DFT results

Within DFT (PBE), Ni<sub>2</sub>SiP<sub>2</sub> [P4<sub>2</sub>/nmc] is found to have a calculated band gap of 0.00 eV. Ba<sub>2</sub>N<sub>2</sub>(CN<sub>2</sub>) [P2/c] was studied in r2SCANh, where its calculated band gap equals 1.39 eV. CsTaF6 [P42/mcm] was studied in HSE06 hybrid DFT, where its calculated band gap equals 8.67 eV. Within DFT (PBE), YHfC<sub>2</sub> [R-3m] is found to have a calculated band gap of 0.00 eV. Within HSE06 hybrid DFT, calcite-type indium(III) borate [R-3c] is found to have a calculated band gap of 4.70 eV. Experiment gives it a band gap of 5.4 eV (powder). ScTi3N5 [Cm] was studied in evGW0, where its calculated band gap equals 2.22 eV. Within HSE06+D3, As<sub>2</sub>Se<sub>2</sub>S [Pmn2<sub>1</sub>] is found to have a calculated band gap of 1.10 eV. Experiment gives As2Se2S (amorphous) an optical gap of 1.62 eV (298 K, photon energy where absorption coefficient is about 8 cm-1, optical transmission). Within HSE06 hybrid DFT, yttrium tribromide [P6<sub>3</sub>/mmc] is found to have a calculated band gap of 3.82 eV. CrV4O5 [C2/m] was studied in r2SCAN+U, where its calculated band gap equals 0.00 eV. Within HSE06 hybrid DFT, hexagonal perovskite Ba<sub>5</sub>Nb<sub>4</sub>O<sub>15</sub> is found to have a calculated band gap of 4.26 eV. Experiment gives Ba5Nb4O15 (P-3m1) a band gap of 3.85 eV (layered perovskite). Within r2SCAN meta-GGA, TaIrBe [Pnma] is found to have a calculated band gap of 0.00 eV. Within HSE06 hybrid DFT, AcPtSb [F-43m] is found to have a calculated band gap of 0.06 eV. CaZrTeO<sub>6</sub> [Pc] was studied in HSE06 hybrid DFT, where its calculated band gap equals 4.56 eV. Within HSE06 hybrid DFT, tetragonal bismuth(III) oxybromide is found to have a calculated band gap of 3.14 eV. As measured, BiOBr (P4/nmm) has an optical gap of 2.63 eV (powder, undoped solvothermal microspheres). HoCd<sub>2</sub>Si<sub>2</sub> [I4/mmm] was studied in r2SCAN meta-GGA (remark: 4f levels left out), where its calculated band gap equals 0.00 eV. Within HSE06 hybrid DFT, BaCaTi2O6 [Fm-3m] is found to have a calculated band gap of 3.30 eV.